Simulation summary

Calculations on rhombohedral InBBi2 in R3m with PBEsol (remark: doubtful) yield a near-Fermi-level density of states (DOS, window half-width ≈ 0.2 eV) of 0.502 states/eV per atom.

With r²SCAN, we obtain for monoclinic NaBiTi2O6 in C2/m a volumetric mass density of 4.603 g/cc, an average nearest-neighbor distance of 1.940 Å, a cell length a of 10.79 Å, a lattice parameter b of 5.424 Å, a lattice parameter c of 5.624 Å and an angle β between the conventional lattice vectors a and c of 111.8 °. Experiment gives Na0.5Bi0.5TiO3 (alloy, rhombohedral perovskite, R3c) a density of 6.01 g/cm³ (ceramic, X-ray density, powder XRD Rietveld).

Calculations on WMoS3Te in P3m1 (+3% biaxial strain in the (0001) plane) with PBE+D3(BJ) yield a cell length a of 3.327 Å, a lattice parameter c of 12.39 Å, a volumetric mass density of 7.042 g/cc, an average nearest-neighbor distance of 2.482 Å, a minimum first-shell distance around Mo of 2.420 Å and a longest Mo bond length in the first coordination shell of 2.711 Å.

Calculations on Ag2HCl in R-3m with PBE yield a ΔHf of -0.03 eV/atom.

With PET-OMat-S (machine-learned potential), we obtain for rhombohedral TlAlSSe in R3m (+0.75% isotropic strain within the (0001) plane) (remark: without LO-TO splitting) a top zone-centre optical mode of 342 cm⁻¹.

Calculations on orthorhombic ordered Hf0.5Ti0.5NbO4 in Cmm2 (+3% isotropic strain within the (010) plane) with LAK (remark: doubtful: the average over energy may be far from the value at the Fermi level itself, and can even change the other way) yield a near-Fermi-level density of states (DOS, window half-width ≈ 0.4 eV) of 0.388 states/eV per atom.

Calculations on hexagonal CuSe in P63mc with PET-MAD-S 1.6 (machine-learned potential) yield an atomic volume of 20.1 Å³ per atom. As measured, CuSe (P63/mmc) has a volume of 19.31 Å³/atom (diffraction).

With PBE, we obtain for orthorhombic Bi2PbSnO6 in Pmm2 a calculated bandgap energy of 0.75 eV.

With EAM (force field), we obtain for L11 NiCu (at 1.5 GPa) (remark: without LO-TO splitting) a top zone-centre optical mode of 310 cm⁻¹.

Calculations on cubic AuAgCd2 in Fm-3m with LDA yield a near-Fermi-level density of states (DOS, window half-width ≈ 0.2 eV) of 0.239 states/eV per atom and a mean Fermi speed of 14.83 10⁵ m/s.

With PBE, we obtain for rhombohedral Na2CdSe2O6 in R-3m an average electron effective mass of 0.62 mₑ.

Calculations on Na2NdMnP2 in C2/c with PBE yield an atomic volume of 23.6 Å³ per atom.

With HSE06, we obtain for VSe in Cmcm a calculated bandgap energy of 2.25 eV.

With PET-MAD-S 1.6 (machine-learned potential), we obtain for monoclinic WRu3O8 in P2/m (+4.5% isotropic strain within the (001) plane) an atomic volume of 10.9 Å³ per atom.

With r²SCAN, we obtain for BeCd4Se2Te3 in Cm (+2% uniaxial strain along [001], other dimensions held) a ΔE vs. the undeformed cell of 1.989 meV/atom and an applied uniaxial stress (σ > 0 for tension) of 1.250 GPa.

Calculations on BaTaNO2 in P4/mmm with SevenNet-l3i5 (machine-learned potential) yield a ΔHf of -2.31 eV/atom.

Calculations on rutile VO2 (+1% isotropic strain within the (001) plane) with PET-OMAD-S (machine-learned potential) yield an atomic volume of 9.6 Å³ per atom. When unstrained VO2 (P42/mnm) is measured, the volume is 9.77 Å³/atom (diffraction).

With GLLB-SC, we obtain for Be2Zn2SeSTe2 in P3m1 a hole eff. mass (directional harmonic avg.) of 0.326 mₑ.

Calculations on rutile TiO2 in P42/mnm (+2.25% isotropic strain within the (001) plane) with WC yield a calculated smallest direct gap of 1.853 eV. As measured, unstrained TiO2 (rutile, P42/mnm) has a smallest direct gap of 3.2 eV.

Calculations on tetragonal Cu2HfVO4 in P4/mmm (at 16 GPa) with SevenNet-l3i5 (machine-learned potential) yield an atomic volume of 9.9 Å³ per atom.

With r²SCAN, we obtain for orthorhombic SnPbZr2O6 in Pmm2 a calculated smallest direct gap of 2.015 eV.

Calculations on wurtzite AlP in P63mc with PBE yield an atomic volume of 20.9 Å³ per atom.

With LDA, we obtain for MnO in P42/mmc (remark: not the ground state) a lowest zone-center optical phonon frequency (negative if imaginary) of 196.6 cm⁻¹.

With PBEsol, we obtain for hexagonal VN in P63/mmc (+1% isotropic strain within the (0001) plane) an atomic volume of 8.4 Å³ per atom. Experimentally, unstrained VN (Fm-3m) has a volume of 8.82 Å³/atom (293 K, diffraction).

Calculations on hexagonal ordered ScGa0.5Al0.5O3 in P-6m2 with r²SCAN yield a ΔHf of -3.27 eV/atom.

Calculations on orthorhombic ordered Sn0.25Ge0.25Si0.5O2 in Cmm2 (-1% isotropic strain within the (001) plane) with PBE yield an average electron effective mass of 0.28 mₑ.

With GFN1-xTB (tight binding), we obtain for rhombohedral ordered Sn0.2Si0.8C in R3m (+1% equibiaxial strain in (0001), other strain components zero) a hole eff. mass (directional harmonic avg.) of 1.180 mₑ, a ΔE vs. the undeformed cell of 3.721 meV/atom and a direction-averaged in-plane stress σip (positive for tension) of 4.983 GPa.

Calculations on cubic Pb2ZnReO6 in Fm-3m with SevenNet-l3i5 (machine-learned potential) yield an atomic volume of 13.1 Å³ per atom.

Calculations on TiWCP in P-6m2 with PET-MAD-S 1.6 (machine-learned potential) yield a bulk modulus B of 226 GPa.

Calculations on hexagonal KPb2PCl2 in P-6m2 with PBEsol yield a Voigt–Reuss–Hill shear modulus of 15.49 GPa, a Young's modulus (Voigt–Reuss–Hill average) of 40.46 GPa, an elastic stiffness c11 of 49.11 GPa, an elastic stiffness c12 of 26.89 GPa and an elastic stiffness c13 of 23.70 GPa.

Calculations on trigonal ordered Ga0.5Al0.5Sb0.75P0.25 in P3m1 (-3% isotropic strain within the (0001) plane) with TPSS (remark: doubtful: it includes the strain energy of another functional's geometry) yield a ΔE vs. the undeformed cell of 30.30 meV/atom.

With PET-OMat-S+D3(BJ) (machine-learned potential), we obtain for orthorhombic InB3N4 in Imm2 a lowest zone-center optical phonon frequency (negative if imaginary) of -309.6 cm⁻¹.